According to HSE06, In₂Cu₆N (Fm3̄m) (same cell size and shape as Ni₆In₂N) has a calculated bandgap of 0.00 eV.
According to HSE06, WC-type ZrS (P6̄m2) has a volume per atom of 17.6 Å³ per atom. In the lab, ZrS (P4/nmm) shows a volume of 19.88 Å³/atom (diffraction).
According to RPA@r2SCAN, V₃TiC₄ (Pm3̄m) has an E_mix (ref. TiC and VC, both Fm3̄m) of 2.802 meV per atom.
At the r2SCAN level, AlV (P2₁/m) shows a formation energy per atom of -0.29 eV/atom.
At the PBEsol level, CsNbO3 (P4mm) shows a volume per atom of 17.6 Å³ per atom. Experiment gives CsNbO3 (P21/c) a volume of 18.67 Å³/atom (diffraction).
At the HSE06 level, Pt₃Nb (Pm3̄m) (+1% biaxial strain parallel to (001)) shows a wavenumber of the lowest-lying optical phonon at the Brillouin zone centre (negative if imaginary) of 95.84 cm^-1.
At the HSE06 level, TiSi₂ (Cmcm) (same cell size and shape as ZrSi₂) shows a N(E) within ~0.2 eV of E_F of 0.237 states/eV per atom.
According to HSE06+D3(BJ), ordered SnS₀.₅Te₁.₅ (Cm) has a formation energy per atom of -0.14 eV/atom.
At the r2SCAN+SOC level, CuPdPO (P4/nmm) shows a calculated bandgap of 0.00 eV.
According to rVV10, ZnBeI₄ (I222) has an effective mass of electrons of 0.65 m0.
According to HSE06, ordered PbS₀.₈Te₀.₂ (R3̄m) ((112̄0) biaxial strain, ε_∥ = +2%, ε_⊥ = 0) has a wavenumber of the lowest-lying optical phonon at the Brillouin zone centre (negative if imaginary) of -60.15 cm^-1.
At the PBEsol level, GaLiSe₂ (P4̄m2) (remark: doubtful) shows a static dielectric constant κ of 9.0.
At the PBEsol level, ZrLi₂Na₂O₄ (C2/m) (remark: doubtful) shows a harmonic average of the effective mass of holes over crystal directions of 1.400 m0.
According to PBEsol, PdNi₃ (Pm3̄m) (same cell size and shape as Ni₃Fe) (remark: without LO-TO splitting) has a highest Γ-point phonon frequency of 333 cm^-1.
According to HSE06, ordered Au₂Sb₀.₅P₀.₅Bi (I4̄) has a volume per atom of 25.2 Å³ per atom.
At the PBEsol level, ZrHfCB (P4/mmm) shows a formation energy per atom of -0.67 eV/atom.
According to HSE06, ordered Mg₀.₅Hg₀.₅GeAs₁.₅P₀.₅ (P1) has a formation energy per atom of -0.20 eV/atom.
According to PET-OMat-S (machine-learned potential), Co₃IrTa₂ (R3̄m) has a K_0 of 245 GPa.
According to PBEsol, AlV₃Nb₂ (R3̄m) has a volume per atom of 14.9 Å³ per atom.
According to DD-RSH-CAM, HgZn3S3Se (P3m1) has a calculated bandgap of 2.33 eV.
According to PET-OMAD-S+D3(BJ) (machine-learned potential), InSnAsSe (P3m1) has a Voigt–Reuss–Hill shear modulus of 15.59 GPa, a Young's modulus E in the Hill approximation of 41.38 GPa, a second-order elastic constant C11 of 82.89 GPa, a second-order elastic constant C12 of 27.28 GPa, a second-order elastic constant C13 of 27.01 GPa and a second-order elastic constant C33 of 46.22 GPa.
According to HSE06, BiInS₂ (C2/m) has a volume per atom of 25.8 Å³ per atom.
At the PET-OMat-S (machine-learned potential) level, Sn₃PbSe₄ (Cmmm) shows a volume per atom of 28.4 Å³ per atom.
According to LDA, A15 Nb₃Te has a volume per atom of 17.3 Å³ per atom.